Calculated properties

rev-vdW-DF2 predicts that Ti$_{2}$AlC MAX phase (P6$_{3}$/mmc, hexagonal) has a longitudinal sound speed c$_{l}$ of 8.55 km s⁻¹, a transverse sound velocity of 5.35 km s⁻¹ and a Debye temperature of 731 K. In experiments on it, the longitudinal speed of sound is 8500 m/s (211 MAX phase), the transverse speed of sound is 5.298 km/s (polycrystal, ultrasonic speeds of sound) and the Debye temperature is 741 K (211 MAX phase, from elastic constants). optB88-vdW predicts that marshite (CuI) has a longitudinal sound speed c$_{l}$ of 3.25 km s⁻¹, a transverse sound velocity of 1.56 km s⁻¹ and a Debye temperature of 170 K. Experiment gives it a longitudinal speed of sound of 2.797 km/s (zincblende, single crystal, 300 K, Hill average of single-crystal constants, ultrasonic pulse) and a Debye temperature of 181 K (zincblende). PBEsol predicts that perovskite GdMnO$_{3}$ has a longitudinal sound speed c$_{l}$ of 5.81 km s⁻¹, a transverse sound velocity of 2.90 km s⁻¹ and a Debye temperature of 431 K. In the lab, it shows a Debye temperature of 474 K (orthorhombic, 300 K). AM05 gives kagome Fe$_{3}$Sn$_{2}$ a longitudinal sound speed c$_{l}$ of 4.84 km s⁻¹, a transverse sound velocity of 2.74 km s⁻¹ and a Debye temperature of 363 K.